MACE-MPA-0+D3(BJ) (machine-learned potential) predicts that Zr3GeO8 (space group Cmmm, no. 65) (remark: without LO-TO splitting) has a maximum zone-center phonon frequency (no LO-TO splitting) of 756 cm^-1. Experimentally, OsAs2 (Pnnm) has a volume of 16.82 Å³/atom (diffraction). PBE predicts that marcasite-type OsAs2 has an average volume per atom of 17.4 Å³ per atom. PBEsol gives La2Pd2GaAs (space group Imm2, no. 44) (on the lattice of La2Ni2GaAs) an average nearest-neighbor distance of 2.629 Å and a mean Pd-site bond distance (CN = 3) of 2.393 Å. PET-OMAD-S (machine-learned potential) gives Mg2ScSbO2 (space group I4/mmm, no. 139) (at 4 GPa) an average volume per atom of 14.3 Å³ per atom. PBEsol predicts that TaNb2BiO10 (space group P-4, no. 81) has an electron effective mass m* of 0.43 m_0. As measured, unstrained BaSe (Fm-3m) has a highest zone-centre phonon of 100 cm⁻¹ (infrared reflection TO mode). MACE-MPA-0 (machine-learned potential) gives NaCl-type BaSe (+2.4% biaxial strain in the (001) plane, other dimensions held) (remark: without LO-TO splitting) a maximum zone-center phonon frequency (no LO-TO splitting) of 105 cm^-1. WC gives VMn2Sn (space group Fm-3m, no. 225) a near-Fermi-level density of states (DOS, window half-width ≈ 0.2 eV) of 0.625 states/eV per atom, a Fermi velocity averaged over the Fermi surface of 2.303 10⁵ m/s, a spin polarization near the Fermi level of -81.86 % and a max. atomic spin moment m_s of 0.736 Bohr magnetons. r2SCAN+D3(BJ) predicts that NbW2ReS8 (space group Pmm2, no. 25) (-0.8% biaxial strain in the (010) plane) has an average volume per atom of 17.7 Å³ per atom. PBE gives BaCdFeH6 (space group F-43m, no. 216) a computed minimum direct band gap of 1.565 eV. PBEsol predicts that a two-dimensional (2D) nanosheet of GeSb2Se2Te2 (remark: doubtful) has an IP of 5.64 eV. PBE predicts that Sr2HfTiO6 (space group Pmm2, no. 25) has an a of 4.055 Å, a b-axis lattice constant of 8.016 Å, a c of 4.115 Å, a theoretical density of 6.178 g cm⁻³ and an average nearest-neighbor distance of 2.103 Å. PBEsol predicts that wurtzite AlP (space group P63mc) (at 4 GPa) has a ΔV/V_0 of -4.134 %.